Cr6O (chromium oxide) in P-31m, No. 162
functional: PET-OMat-S (machine-learned potential)
lowest optical phonon at the zone centre (negative if imaginary): 84.07 cm⁻¹

Pb2W2N5 (lead tungsten nitride) in C2/m, No. 12
functional: PET-OMAD-S (machine-learned potential)
lowest optical phonon at the zone centre (negative if imaginary): 48.95 cm⁻¹

intermetallic TaCu in P4/nmm, No. 129
functional: LDA
lowest optical phonon at the zone centre (negative if imaginary): 90.84 cm⁻¹

intermetallic La3ScPt4 in P4/mmm, No. 123
functional: PBEsol
lowest optical phonon at the zone centre (negative if imaginary): 25.57 cm⁻¹

MgNi5 in Cmmm
functional: PBEsol
lowest optical phonon at the zone centre (negative if imaginary): 165.6 cm⁻¹

TiMoCN in P4/mmm
functional: PET-OMAD-S (machine-learned potential)
lowest optical phonon at the zone centre (negative if imaginary): 122.7 cm⁻¹

intermetallic Ta2Ru2Al in P4/mbm, No. 127
functional: MACE-MPA-0 (machine-learned potential)
lowest optical phonon at the zone centre (negative if imaginary): -43.66 cm⁻¹

Cs2CuTe2 (cesium copper telluride) in C2/m, No. 12
functional: MACE-MPA-0 (machine-learned potential)
lowest optical phonon at the zone centre (negative if imaginary): 35.65 cm⁻¹

Pd2AuAgSn4 in P-3m1
functional: MACE-MPA-0 (machine-learned potential)
lowest optical phonon at the zone centre (negative if imaginary): 43.40 cm⁻¹

TaWMo2S8 (tantalum tungsten molybdenum sulfide) in P3m1, No. 156
functional: rVV10
lowest optical phonon at the zone centre (negative if imaginary): 16.67 cm⁻¹

InCuAl2O4 (indium copper aluminum oxide) in P-6m2, No. 187, uniaxially strained by -2.25% along [11-20], zero transverse strain
functional: PBEsol
lowest optical phonon at the zone centre (negative if imaginary): 57.37 cm⁻¹

intermetallic TiNb3Co7Ag in R3m, No. 160
functional: PET-OMat-S (machine-learned potential)
lowest optical phonon at the zone centre (negative if imaginary): -50.31 cm⁻¹

In2Al3As4Sb in Imm2, No. 44
functional: PET-OMat-S (machine-learned potential)
lowest optical phonon at the zone centre (negative if imaginary): 41.22 cm⁻¹

orthoenstatite magnesium metasilicate, [010], [001] shear strain component = +3%
functional: PBEsol
lowest optical phonon at the zone centre (negative if imaginary): 80.19 cm⁻¹
mean electronic relative permittivity: 2.923
long-wavelength refractive index (mean over directions): 1.710
experiment: unstrained MgSiO3 (Pbca): electronic permittivity 2.69 (along b, 60 K, polarised infrared reflectance); unstrained MgSiO3 (enstatite, Pbca): refractive index 1.659 (at 589 nm, mean index)

Ga7AlTe8 in P3m1
functional: rVV10
lowest optical phonon at the zone centre (negative if imaginary): 11.75 cm⁻¹

SrZrN2 (strontium zirconium nitride) in R-3m, No. 166
functional: LDA
lowest optical phonon at the zone centre (negative if imaginary): 112.4 cm⁻¹

Ga2In2As3Sb in P3m1, No. 156
functional: HSE06
lowest optical phonon at the zone centre (negative if imaginary): 38.91 cm⁻¹

intermetallic Co3Pd in Imm2, No. 44
functional: MACE-MPA-0 (machine-learned potential)
lowest optical phonon at the zone centre (negative if imaginary): 100.5 cm⁻¹

Sr3PbHf2O9 in P-3m1
functional: MACE-MPA-0 (machine-learned potential)
lowest optical phonon at the zone centre (negative if imaginary): -142.5 cm⁻¹

intermetallic IrMn3Ag2 in Pm, No. 6
functional: PET-OMat-S (machine-learned potential)
remark: doubtful
lowest optical phonon at the zone centre (negative if imaginary): 65.77 cm⁻¹

intermetallic Fe3Co4 in I4/mmm, No. 139
functional: MEAM (force field)
lowest optical phonon at the zone centre (negative if imaginary): 137.2 cm⁻¹

KGe6 (potassium germanide) in Cmcm, No. 63
functional: PET-OMat-S (machine-learned potential)
lowest optical phonon at the zone centre (negative if imaginary): 34.83 cm⁻¹

LuAuAg in I4mm
functional: PBEsol
lowest optical phonon at the zone centre (negative if imaginary): 101.8 cm⁻¹

rubidium thioarsenate in I-43m, No. 217
functional: PBEsol
lowest optical phonon at the zone centre (negative if imaginary): 45.02 cm⁻¹
mean electronic relative permittivity: 3.791
long-wavelength refractive index (mean over directions): 1.947
birefringence (extraordinary less ordinary index): 0.000